compound & symmetry & case & experimental value & method & remark & result \\
\hline
U$_{3}$Si$_{2}$C$_{2}$ & I4/mmm & neutral B interstitial ($\mathrm{B_{i}}$), vs. pure elements, 35 atoms/cell & - & SevenNet-0 (machine-learned potential) & - & formation energy 0.59 eV \\
zircon-type LuVO$_{4}$ (1 0 0) surface & I4$_{1}$/amd & 3.5 Å thick film & LuVO4 (I41/amd): optical gap 3.76 eV (at an unstated temperature, by optical absorption, on a single crystal) & HSE06 & - & calculated bandgap 5.00 eV \\
Y$_{3}$Cu$_{4}$Si$_{2}$ & C2/m & neutral Y monovacancy ($\mathrm{V_{Y}}$) (site 2 of 2), vs. pure elements, 27 atoms/cell & - & r2SCAN & - & formation energy 4.32 eV \\
PbSe$_{2}$ (1 0 0) surface & I4/mcm & 6.4 Å thick film & - & r2SCAN+rVV10 & - & EA 4.93 eV \\
HfNi$_{6}$Si$_{4}$ & P$\bar{6}$m2 & neutral H interstitial ($\mathrm{H_{i}}$), vs. pure elements, 33 atoms/cell & - & PBEsol & - & formation energy 0.49 eV \\
MgCo$_{4}$Ge$_{6}$ (0 0 1) surface & I$\bar{4}$2m & 8.6 Å thick film & - & vdW-DF3-opt2 & doubtful & vacuum work function 5.10 eV \\
stishovite (SiO2) & P42/mnm & Se substituting for Si, 1 in 8 & - & r2SCAN & - & a-axis lattice constant 4.260 Å; lattice constant c 2.730 Å; average of the 6 shortest interatomic distances from the doping site 1.962 Å; atomic volume change ΔΩ/Ω$_{0}$ 5.965 % \\
PtCu$_{4}$ (0 0 1) surface & I4/m & 7.4 Å thick film & - & r2SCAN & - & E$_{surf}$ 1.78 J m⁻² \\
RbK2Ag3Sb2 & R-3m & Cd substituting for Ag, 1 in 12 & - & PBEsol & doubtful & substitution energy 0.44 eV \\
VMo4Si10 & I4/mmm & - & - & r2SCAN+rVV10 & - & DOS within ~0.4 eV of E$_{F}$ 0.197 states/eV per atom \\
GaAlBP$_{3}$ & P3m1 & Te on the P site ($\mathrm{Te_{P}}$) (next to 1 B), site fraction 1/27 & - & HSE06 & - & calculated largest energy gap near the Fermi level 1.602 eV; calculated energy gap between occupied and unoccupied states 0.000 eV \\
PtAu$_{3}$ & Pmm2 & neutral Au monovacancy ($\mathrm{V_{Au}}$) (site 1 of 3), supercell of 32 atoms & - & HSE06 & - & DOS within ~0.4 eV of E$_{F}$ 0.317 states/eV per atom \\
MgSiO$_{3}$ & Imm2 & neutral Mg-on-Si antisite defect ($\mathrm{Mg_{Si}}$) (site 1 of 2), supercell of 30 atoms & - & PBEsol & doubtful: the moment doesn't fit the electron count, so bands are partly filled on this k-mesh & net spin magnetization integrated over the cell 1.459 μ_B; maximum site-projected spin moment 0.221 μ_B \\
BaVO$_{3}$Cl & Pnma & N on the O site ($\mathrm{N_{O}}$) (2-fold site), site fraction 1/24 & - & HISS & doubtful: the cell isn't fully relaxed & calculated largest energy gap near the Fermi level 2.737 eV; calculated energy gap between occupied and unoccupied states 2.737 eV; net spin magnetization integrated over the cell 1 μ_B; maximum site-projected spin moment 0.640 μ_B \\
NaMgSb & P4/nmm & Ag on the Mg site ($\mathrm{Ag_{Mg}}$), site fraction 1/16 & - & r2SCAN+SOC & doubtful: it includes the strain energy of another functional's geometry & substitution energy 1.30 eV \\
Y3FeAl3Si2 & P-62m & Ga substituting for Si, 1 in 6 & - & r2SCAN+rVV10 & - & DOS within ~0.4 eV of E$_{F}$ 0.499 states/eV per atom \\